At the DFT (r2SCAN) level, Fe6TaGe6 (P6/mmm, No. 191) shows a formation energy of -0.07 eV atom⁻¹.
At the r2SCAN+rVV10 level, Mg2CuK3Si2O8 (Pca21, No. 29) shows a formation energy of -2.52 eV atom⁻¹.
At the DFT (r2SCAN) level, Sn4Tl (R-3m, No. 166) shows a formation energy of 0.10 eV atom⁻¹.
In the lab, MnCaO3 (Pnma) shows a formation enthalpy of -1238 kJ/mol (powder). According to r2SCAN+U, MnCaO3 (Cmcm, No. 63) has a formation energy of -2.51 eV atom⁻¹.
At the hybrid DFT (HSE06) level, YAuTe2 (P3m1) shows a formation energy of -1.01 eV atom⁻¹.
According to DFT (r2SCAN), HfLiS2 (Fd-3m, No. 227) has a formation energy of -1.68 eV atom⁻¹.
According to DFT (r2SCAN), Rb2RuAs2 (Ibam) has a formation energy of -0.43 eV atom⁻¹.
According to r2SCAN+rVV10, Au3CuRb3 (Cmcm, No. 63) has a formation energy of -0.13 eV atom⁻¹.
According to DFT (r2SCAN), WMgNa4O6 (C2, No. 5) has a formation energy of -2.29 eV atom⁻¹.
In the lab, NbLiO3 (rhombohedral, R3c) shows a formation enthalpy of -1342 kJ/mol, or -2.782 eV/atom (powder, 298 K, oxide melt solution calorimetry with thermochemical cycle). According to DFT (r2SCAN), NbLiO3 (Pna21, No. 33) has a formation energy of -2.77 eV atom⁻¹.
At the DFT (r2SCAN) level, BeMgLiBC2 (Pmma, No. 51) shows a formation energy of -0.08 eV atom⁻¹.
According to r2SCAN+rVV10, Sr6Y2O9 (P-3m1) has a formation energy of -3.29 eV atom⁻¹.
At the DFT (r2SCAN) level, MgSnB2O6 (R-3, No. 148) shows a formation energy of -2.52 eV atom⁻¹.
At the r2SCAN+U level, V11SiO24 (P-1) shows a formation energy of -2.49 eV atom⁻¹.
At the r2SCAN+rVV10 level, HgAsP (P4322, No. 95) shows a formation energy of 0.04 eV atom⁻¹.
In experiments on Tl2O (R-3m), the formation enthalpy is -41.9 kcal/mol (298 K). According to DFT (r2SCAN), Tl2O (P-3m1) has a formation energy of -0.66 eV atom⁻¹.
At the hybrid DFT (HSE06) level, Zn2(SeO3)F2 (Pnma) shows a formation energy of -1.65 eV atom⁻¹.
At the HSE06+D3 level, ZnSi2Te (I-42d, No. 122) shows a formation energy of 0.40 eV atom⁻¹.
At the DFT-PBEsol level, MgScHo (Pnma, No. 62) shows a formation energy of 0.03 eV atom⁻¹.
According to r2SCAN+U, Pd4CuO5 (P42/m, No. 84) has a formation energy of -0.70 eV atom⁻¹.
According to r2SCAN+rVV10, Rb2CN2 (Immm, No. 71) has a formation energy of -0.57 eV atom⁻¹.
According to DFT (r2SCAN), Ga2Rh3Ca (P6/mmm, No. 191) has a formation energy of -0.70 eV atom⁻¹.
According to DFT (r2SCAN), Nb2Sc (P-3m1, No. 164) has a formation energy of 0.12 eV atom⁻¹.
In experiments on KH (rock-salt, Fm-3m), the formation enthalpy is -57.7 kJ/mol (298 K). At the DFT (r2SCAN) level, KH (P63/mmc) shows a formation energy of -0.28 eV atom⁻¹.